{"formula": "As1 Au3 Ba6 Sb2", "sg": "C2/c", "xc": "HISS", "remark": "doubtful: it includes the strain energy of another functional's geometry", "energy relative to the Immm ordering [meV atom⁻¹]": 0.074}
{"formula": "americium(III) oxybromide (AmOBr)", "case": "2D sheet", "xc": "PBEsol+U", "largest local magnetic moment (spin contribution) [μB]": 6.115}
{"formula": "F1 I1 Pb1", "case": "2D sheet", "xc": "DFT-LDA", "remark": "without LO-TO splitting", "ω_max(Γ) [cm⁻¹]": 350}
{"formula": "C2 La3", "sg": "R-3m", "case": "P = 5 GPa", "xc": "r2SCAN meta-GGA", "calculated band-gap energy [eV]": 0.0}
{"formula": "A15 Ta3Au", "sg": "Pm-3n", "xc": "DFT-LDA", "V/N [Å3/atom]": 17, "measured": "volume 17.78 Å³/atom (diffraction)"}
{"formula": "Se1 Te1 Zr2", "sg": "P-1", "xc": "N12", "remark": "doubtful: it includes the strain energy of another functional's geometry", "energy relative to the Pmc21 ordering [meV atom⁻¹]": -40.99}
{"formula": "Br8 C10 N2", "sg": "P2_1/c", "case": "P = 2 GPa", "xc": "rVV10", "lowest zone-center optical phonon frequency (negative if imaginary) [cm⁻¹]": 27.65}
{"formula": "Ca1 S1 Sc1 Se1", "sg": "R3m", "xc": "SevenNet-0 (machine-learned potential)", "remark": "without LO-TO splitting", "ω_max(Γ) [cm⁻¹]": 238}
{"formula": "Cd1 Co2 In2 Mg1 Ni2", "sg": "P-4m2", "case": "P = 4 GPa", "xc": "DFT (PBEsol)", "V/N [Å3/atom]": 14}
{"formula": "As4 B2 Ga3 Sb1", "sg": "Cm", "xc": "GW (G₀W₀@r²SCAN)", "calculated smallest valence-to-conduction band gap at the same k-point [eV]": 1.312}
{"formula": "Co2 Fe3 Mn1", "sg": "Pm", "xc": "DFT (PBEsol)", "spin polarization around the Fermi energy [%]": 14.09, "largest local magnetic moment (spin contribution) [μB]": 2.471}
{"formula": "Bi6 O8 Se1", "sg": "R-3", "xc": "GW (G₀W₀@HSE06)", "calculated smallest valence-to-conduction band gap at the same k-point [eV]": 3.324, "optical transition energy (median) [eV]": 6.204}
{"formula": "CrTi5ZrN7", "sg": "R3m", "xc": "r²SCAN-L", "remark": "doubtful: it includes the strain energy of another functional's geometry", "E_form [eV/atom]": -1.7}
{"formula": "La2 Na1 S1 Se3 Tl1", "sg": "P1", "xc": "r2SCAN meta-GGA", "V/N [Å3/atom]": 30}
{"formula": "hexagonal ZnIn2S4", "sg": "P-3m1", "xc": "r²SCAN+D3(BJ)", "V/N [Å3/atom]": 23, "measured": "volume 22.63 Å³/atom (diffraction)"}
{"formula": "MgMnRu4Ga2", "sg": "Immm", "xc": "r2SCAN meta-GGA", "D(E) averaged from about 0.4 eV below to about 0.4 eV above EF [states/eV per atom]": 0.709, "spin polarization around the Fermi energy [%]": 26.96, "largest local magnetic moment (spin contribution) [μB]": 3.105}
{"formula": "As1 Ge1 Ni5", "sg": "P4/mmm", "xc": "HSE06 hybrid DFT", "E_form [eV/atom]": -0.3}
{"formula": "Hf1 S1 Se2 Te1 Zr1", "sg": "Pm", "case": "-2.25% (100) biaxial strain", "xc": "DFT-LDA", "calculated band-gap energy [eV]": 0.0}
{"formula": "α-niobium(IV) oxide", "sg": "I4_1/a", "xc": "r2SCAN meta-GGA", "V/N [Å3/atom]": 12, "measured": "volume 11.68 Å³/atom (diffraction)"}
{"formula": "Pd1 Si2 Zr2", "sg": "P4/mbm", "xc": "DFT-LDA", "remark": "doubtful: it includes the strain energy of another functional's geometry", "energy per atom referenced to the C2/m structure [meV atom⁻¹]": 21.04}
{"formula": "Cs2Ca2H2Cl3F", "sg": "Fmmm", "xc": "HSE06 hybrid DFT", "V/N [Å3/atom]": 26}
{"formula": "Ca2 Cu1 Ga1 Ni3 Si1", "sg": "P3m1", "xc": "MACE-MPA-0 (machine-learned potential)", "V/N [Å3/atom]": 18}
{"formula": "Ag5Au2", "sg": "I4/mmm", "case": "+2% biaxial strain in the (100) plane", "xc": "EAM (force field)", "V/N [Å3/atom]": 17}
{"formula": "Sb4 Se7 Si1", "sg": "P-3m1", "xc": "rev-vdW-DF2", "V/N [Å3/atom]": 26}
{"formula": "Co1 Nb1 Si4 Ti2", "sg": "Pmmm", "xc": "DFT-LDA", "V/N [Å3/atom]": 13}
{"formula": "C12 Cl8 N4 O2", "sg": "C2/m", "xc": "r²SCAN+D3(BJ)", "orientationally averaged effective hole mass (harmonic average) [mₑ]": 1.984}
{"formula": "TiVCr2N4", "sg": "Pmmm", "xc": "PET-OMat-S (machine-learned potential)", "V/N [Å3/atom]": 9}
{"formula": "Al6 Ta1 Ti1", "sg": "C2/m", "xc": "PET-OMat-S (machine-learned potential)", "Hill-averaged shear modulus GH [GPa]": 83.35, "Young's modulus (Voigt–Reuss–Hill average) [GPa]": 202.3, "VRH Poisson's ratio": 0.214, "polycrystalline longitudinal elastic wave velocity vl [km/s]": 6.703, "transverse wave speed cT in a polycrystalline solid [km/s]": 4.044, "ΘD (elastic) [K]": 529.3}
{"formula": "I4 Li1 Y1", "sg": "P-1", "xc": "rev-vdW-DF2", "E_form [eV/atom]": -1.7}
{"formula": "Fe3 In4", "sg": "C2/m", "case": "P = 16 GPa", "xc": "PET-OMat-S (machine-learned potential)", "V/N [Å3/atom]": 16}
{"formula": "Co5 Cu1 Pt1", "sg": "I4mm", "xc": "HSE06 hybrid DFT", "magnetization M [μB per atom]": 1.4}
{"formula": "Cu2 Pd7 Sr3", "sg": "R-3m", "case": "P = 2.5 GPa", "xc": "DFT (PBEsol)", "V/N [Å3/atom]": 18}